With r2SCAN+D3, we obtain for Cd4As2I3 [Pa-3] a formation enthalpy of -0.45 eV/atom.
With vdW-DF3-opt2, we obtain for TmAu3 [Pmmn] a formation enthalpy of -0.77 eV/atom.
Calculations on B2 cesium auride with HSE06 yield a formation enthalpy of -0.27 eV/atom.
With PBE0, we obtain for Zn3P2S8 [P-4n2] a formation enthalpy of -0.57 eV/atom.
Measurements on SnSe2 (P-3m1) find a formation enthalpy of -125 kJ/mol (298 K). With OFR2, we obtain for 1T-tin diselenide [P-3m1] a formation enthalpy of -0.40 eV/atom.
In the lab, NiO (Fm-3m) shows a formation enthalpy of -239.7 kJ/mol (298.15 K). Calculations on rocksalt nickel oxide with r2SCAN+U yield a formation enthalpy of -1.23 eV/atom.
Measurements on HfB2 (P6/mmm) find a formation enthalpy of -80 kcal/mol (298 K). With BEEF-vdW, we obtain for AlB2-type hafnium diboride [P6/mmm] a formation enthalpy of -1.01 eV/atom.
With LDA, we obtain for SnBa2CsS4Cl [P21/c] a formation enthalpy of -1.67 eV/atom.
When AgSc (Pm-3m) is measured, the formation enthalpy is -52.5 kJ/mol. Calculations on CsCl-type AgSc with revPBE yield a formation enthalpy of -0.28 eV/atom.
Experimentally, ReSi (P213) has a formation enthalpy of -52.7 kJ/mol, or -0.273 eV/atom (cubic, 298 K, uncertainty 20.9 kJ/mol). With LDA, we obtain for FeSi-type rhenium monosilicide a formation enthalpy of -0.35 eV/atom.
As measured, NiLa3 (Pnma) has a formation enthalpy of -52.1 kJ/mol. With vdW-DF-cx, we obtain for NiLa3 [Pnma] a formation enthalpy of -0.18 eV/atom.
Calculations on Au2V [Cmcm] with PBE+D3 yield a formation enthalpy of -0.03 eV/atom.
With PBE0, we obtain for Sr2Co2O5 [Ima2] a formation enthalpy of -2.08 eV/atom.
As measured, MoO2 (P21/c) has a formation enthalpy of -588.9 kJ/mol (298 K). Calculations on monoclinic molybdenum dioxide [P21/c] with B3LYP yield a formation enthalpy of -2.09 eV/atom.
Calculations on cubic perovskite potassium zinc fluoride with r2SCAN yield a formation enthalpy of -2.84 eV/atom.
Measurements on NbSi2 (P6222) find a formation enthalpy of -138 kJ/mol (298 K). With B3LYP, we obtain for C40 niobium disilicide a formation enthalpy of -0.30 eV/atom.
Experimentally, ZrB2 (P6/mmm) has a formation enthalpy of -292.9 kJ/mol, or -1.012 eV/atom (298 K, vapour pressure). With r2SCAN-L, we obtain for AlB2-type zirconium diboride a formation enthalpy of -1.01 eV/atom.
Experiment gives PbCO3 (Pnma) a formation enthalpy of -699.2 kJ/mol (cerussite, 298.15 K). Calculations on cerussite (lead carbonate) with B3LYP yield a formation enthalpy of -1.47 eV/atom.
With B3LYP, we obtain for HfAg [P4/nmm] a formation enthalpy of -0.10 eV/atom.
In the lab, GdC2 (I4/mmm) shows a formation enthalpy of -25 kcal/mol (298 K). With PBE, we obtain for gadolinium dicarbide [I4/mmm] a formation enthalpy of -0.19 eV/atom.
Calculations on corundum-type Ta2Mg4O9 [P-3c1] with r2SCAN yield a formation enthalpy of -3.10 eV/atom.
Experimentally, Lu2O3 (Ia-3) has a formation enthalpy of -1877 kJ/mol, or -3.891 eV/atom (powder, 298.15 K, assessed combustion calorimetry). Calculations on Lu2O3 [Ia-3] with rVV10 yield a formation enthalpy of -3.73 eV/atom.
When SmAlO3 (Pnma) is measured, the formation enthalpy is -1790 kJ/mol (perovskite, 298 K). Calculations on orthorhombic samarium aluminate with BEEF-vdW yield a formation enthalpy of -3.30 eV/atom.
When NiFe2O4 (alloy, Fd-3m) is measured, the formation enthalpy is -1071 kJ/mol (298.15 K, assessed experimental thermochemistry). Calculations on inverse spinel nickel ferrite [Imma] with optB88-vdW yield a formation enthalpy of -1.37 eV/atom.
With optB86b-vdW, we obtain for Cu2BaGeS4 [P3121] a formation enthalpy of -0.88 eV/atom.
As measured, CuTlSe2 (I-42d) has a formation enthalpy of -97.91 kJ/mol (298 K, EMF with Cu4RbCl3I2 solid electrolyte). Calculations on chalcopyrite CuTlSe2 with LDA yield a formation enthalpy of -0.20 eV/atom.
With HSE06+D3, we obtain for InRbS2 [C2/c] a formation enthalpy of -1.14 eV/atom.
In the lab, Sb2O3 (Fd-3m) shows a formation enthalpy of -708.8 kJ/mol, or -1.469 eV/atom (cubic, 298 K). Calculations on cubic antimony trioxide with PBE0 yield a formation enthalpy of -1.30 eV/atom.
Calculations on In5RhCe [P4/mmm] with B3LYP yield a formation enthalpy of -0.58 eV/atom.
In the lab, Ba2TiO4 (P21/c) shows a formation enthalpy of -538 kcal/mol (298 K). Calculations on monoclinic barium orthotitanate with BEEF-vdW, with its ensemble's spread yield a formation enthalpy of -3.11 eV/atom.
Experiment gives Nb2C (β) a formation enthalpy of -195 kJ/mol (298.15 K). Calculations on α-diniobium carbide [Pnma] with BEEF-vdW, with its ensemble's spread yield a formation enthalpy of -0.50 eV/atom.
In experiments on CoI2 (P-3m1), the formation enthalpy is -88.7 kJ/mol (298 K). With PBE+U, we obtain for α-CoI2 [P-3m1] a formation enthalpy of -0.22 eV/atom.